Simulation summary

Task: estimate the MACE-MPA-0 (machine-learned potential) result for Sc2YLaO6 in Pmn2_1.
Answer: average volume per atom 13 Å3/atom

Q: What does r²SCAN give for Sc3Te2S2 in C2/m?
A: The average volume per atom is 24 Å3/atom.

Task: estimate the r²SCAN result for TcRb2Br2I4 in C2/m.
Answer: average volume per atom 37 Å3/atom

Q: What does HSE give for B4As3P in P6_3mc?
A: The average volume per atom is 13 Å3/atom.

Task: estimate the PET-OMat-S (machine-learned potential) result for V3C2 in Cmcm.
Answer: average volume per atom 10 Å3/atom

Task: estimate the GGA-PBEsol result for Sc5PtIn4 in P4/mmm.
Answer: average volume per atom 21 Å3/atom

Task: estimate the SevenNet-0 (machine-learned potential) result for MnB4 in Pnnm.
Answer: average volume per atom 7 Å3/atom
In the lab, MnB4 (C2/m) shows a volume of 7.33 Å³/atom (diffraction).

Q: What does GGA-PBEsol give for PdCo2Fe3 in P4/mmm?
A: The average volume per atom is 12 Å3/atom.